Simulation summary

With DFT-HSE06, we obtain for CuCeGe in P6_3/mmc a volume of 22 Å³/atom. Experimentally, CuCeGe (P63/mmc) has a volume of 21.28 Å³/atom (diffraction).
Calculations on ordered Ba0.5Ca0.5S in R-3m ((0001) plane strained biaxially by +1.6%) with WC yield a wavenumber of the lowest-lying optical phonon at the Brillouin zone centre (negative if imaginary) of 106.4 cm⁻¹.